Calculated properties

* cubic GaIrLi2 (F-43m, no. 216): r2SCAN volume 13.1 Å³ per atom [measured: GaIrLi2 (Fm-3m): volume 13.77 Å³/atom (diffraction)]
* rhombohedral CoV3Zr2 (R-3m, no. 166): r2SCAN bulk modulus 164 GPa
* triclinic RaSi7P10 (P1, no. 1): HSE06 calculated band gap 1.44 eV
* KH2PO4 (P-1): r2SCAN electron density of states mass 0.52 m_e, effective density of conduction states at 300 K 9.5e+18 per cm³, distance to the next conduction band 2.18 eV, hole mass 14 m_e, hole density of states mass 14 m_e, effective density of valence states at 300 K 1.4e+21 per cm³
* La6As2P3Te (C2/m): r²SCAN+rVV10 width of hyperbolic range 0.00 eV, mean interband ε2 from 800 to 2500 nm 1.1
* orthorhombic SnMnMgO4 (Imma, no. 74): r²SCAN+U bulk modulus 143 GPa
* orthorhombic YB2C (Pbam, no. 55): r2SCAN states at the Fermi level per eV per atom of its element (Y 4d) 0.42, states at the Fermi level per eV per atom of its element (B 2p) 0.13, states at the Fermi level per eV per atom of its element (C 2p) 0.077
* tetragonal SnGa3Ag4La2 (P-4m2, no. 115): r2SCAN interband ε2 (0.5 eV) 51, interband ε2 (0.75 eV) 37, interband ε2 (1 eV) 22, interband ε2 (1.25 eV) 26, interband ε2 (1.5 eV) 20, interband ε2 (2 eV) 15